2H-CuAlO2 (space group P63/mmc), under biaxial strain of -2% in the (11-20) plane / r²SCAN / length of lattice vector a 2.809 angstrom / c-axis length 11.09 angstrom / theoretical density 5.288 g/cc / mean nearest-neighbour distance 1.839 angstrom / minimum first-shell coordination distance d_min of Cu 1.830 angstrom / maximum first-shell bond length around copper 1.830 angstrom [experiment: unstrained CuAlO2 (P63/mmc): a = 2.863, c = 11.314 Å; unstrained CuAlO2 (rhombohedral, R-3m): density 5.104 g/cm³ (X-ray)]
Hf3Si2 (space group P4/mbm), -3% biaxial strain in the (110) plane, other dimensions held / HSE06 / calculated E_gap 0.0 eV
ordered In0.25Ga0.75P0.25Sb0.75 (space group P3m1), lattice fixed to that of InGa3PAs3 / MS-B86bl / calculated E_gap 0.0 eV
ordered Hf0.5Zr0.5Mo2 (space group F-43m) / HSE06 / density of states N(E) averaged over approximately E_F ± 0.2 eV 0.390 states/eV per atom
Pb2CdSeSTe (space group Cm) / r2SCAN+SOC / hole eff. mass (directional harmonic avg.) 0.270 m_e
MgDyAlPb2 (space group P3m1) / HSE06 / V/N 28 Å^3/atom
LaGaGe (space group P6/mmm) / GGA-PBEsol (remark: without LO-TO splitting) / maximum zone-center phonon frequency (no LO-TO splitting) 242 1/cm
TiNiPtAl (space group F-43m), P = 8 GPa / optB88-vdW / calculated E_gap 0.0 eV
CdSO4 (space group I-4) / GGA-PBEsol (remark: without LO-TO splitting) / maximum zone-center phonon frequency (no LO-TO splitting) 1072 1/cm
CoAuSn (space group I4/mmm) / AM05 / E_form 0.0 eV per atom
primitive-mixed CuAu Cu2ZnSnS4, under biaxial strain of -1.2% in the (001) plane / r²SCAN / length of lattice vector a 5.341 angstrom / c-axis length 5.504 angstrom / theoretical density 4.648 g/cc / mean nearest-neighbour distance 2.314 angstrom / minimum first-shell coordination distance d_min of Sn 2.435 angstrom / maximum first-shell bond length around tin 2.435 angstrom [experiment: unstrained Cu2ZnSnS4 (tetragonal, I-4): density 4.49 g/cm³]
SrO (space group P42/mnm) / GW (G0W0@HSE06) / calculated E_gap 4.2 eV [experiment: SrO (Fm-3m): band gap 5.8 eV]